When trigonal InGa7Se7S (space group P3m1, #156) is calculated with PET-OMAD-S+D3(BJ) (machine-learned potential) (remark: without LO-TO splitting), the highest-frequency Γ mode without LO–TO splitting is 322 cm-1.

We ran DFT-LDA on monoclinic VPtSe4 (space group P2/m, #10) (remark: doubtful: it includes the strain energy of another functional's geometry) and found that its E_f is -0.4 eV atom⁻¹.

We ran PET-OMat-S (machine-learned potential) on monoclinic ScSbSeTe2 (space group Cm, #8) and found that its cell volume per atom is 30 Å³ per atom.

We ran DFT (PBEsol) on tetragonal In4NPAs2 (space group P-42m, #111) (at 2 GPa) (remark: doubtful) and found that its D(E) averaged from about 0.2 eV below to about 0.2 eV above E_F is 0.067 states/eV per atom.

When orthorhombic Ca2OF2 (space group Cmmm, #65) (on the lattice of Sr2OF2) is calculated with DFT (r2SCAN), the mean nearest-neighbour (NN) spacing is 2.417 angstrom and the mean bond length between the Ca site and its 6 nearest neighbours is 2.513 angstrom.

When rhombohedral GeSi6C7 (space group R3m, #160) is calculated with SevenNet-0 (machine-learned potential), the lowest q = 0 optical phonon frequency ν_opt (minus sign if imaginary) is 90.20 cm-1.

When ZrSi (space group Cmmm) (on the lattice of TiSi) is calculated with DFT (PBEsol), the D(E) averaged from about 0.2 eV below to about 0.2 eV above E_F is 0.325 states/eV per atom, the G_Hill is 107.7 GPa and the polycrystalline Young's modulus (Hill) is 285.6 GPa.

When trigonal WCoNiSi6 (space group P3m1, #156) (at 2.5 GPa) is calculated with DFT (PBE), the D(E) averaged from about 0.2 eV below to about 0.2 eV above E_F is 0.275 states/eV per atom.

We ran rev-vdW-DF2 on trigonal Zr4S3SeTe4 (space group P3m1, #156) and found that its E_f is -1.2 eV atom⁻¹.

We ran DFT (PBEsol) on orthorhombic MgZr2O5 (space group Cmcm, #63) (-1.5% biaxial strain in the (001) plane) and found that its strain energy E_s is 6.840 meV per atom and its average of the two in-plane principal stresses (tension taken as positive) is -5.348 GPa.

We ran MS2 on a nanosheet of NiO and found that its net magnetization is 0.6 μB per atom.

We ran DFT (r2SCAN) on hexagonal KCo2In9 (space group P6/mmm, #191) (at 0.5 GPa) and found that its cell volume per atom is 23 Å³ per atom. Experiment gives KCo2In9 (P6/mmm) at ambient pressure a volume of 23.63 Å³/atom (293 K, diffraction).